First-principles data

BiNaCl4, two-dimensional (2D) nanosheet, biaxial in-plane strain ε = +1% / LDA / ionization potential 7.71 eV
2H-AgCoO2 [P63/mmc], +2.25% biaxial strain in the (0001) plane, other dimensions held / SevenNet-0 (machine-learned potential) / energy relative to the unstrained structure 9.408 meV/atom / average in-plane stress (tensile positive) 4.958 GPa
ordered W0.25Mo0.75Se2 [Pmm2] / PBE (remark: doubtful: it includes the strain energy of another functional's geometry) / E_form -0.64 eV atom⁻¹
Ga3As2Sb [F222], ordered I-4m2 structure / PBEsol / calculated band gap 0.00 eV
BiLiO2 [P4mm] / LDA / V/N 13.1 Å3/atom; vs measured: BiLiO2 (Ibam): volume 14.51 Å³/atom (diffraction)
Li2LaPb [Fm-3m] / PBE / C44 22.58 GPa / Poisson's ratio (Hill) 0.244 / speed of sound (longitudinal, polycrystalline) 3.322 km/s / polycrystalline transverse sound velocity 1.934 km/s / Θ_D (elastic) 225.8 K
TlZnGd [P63/mmc], under biaxial strain of +0.8% in the (0001) plane / PBEsol / strain perpendicular to the (0001) plane -0.815 %
tetragonal ZrSrO3, under biaxial strain of +2.4% in the (001) plane / PBEsol / V/N 14.2 Å3/atom; vs measured: unstrained ZrSrO3 (Pnma): volume 13.79 Å³/atom (diffraction)
CoMn2F9 [P-3m1] / PBE+U / unit-cell parameter a 5.514 Å / unit cell dimension c 6.664 Å
Al / PBEsol / V/N 16.2 Å3/atom; vs measured: volume 16.60 Å³/atom (diffraction)
SiGe [P63/mmc] / LDA / mean Fermi velocity ⟨v_F⟩ 11.91 10⁵ m/s / energy per atom referenced to the Imm2 structure 330.2 meV/atom
In2ZrN2S2 [P-6m2] / MACE-MPA-0 (machine-learned potential) / V/N 18.4 Å3/atom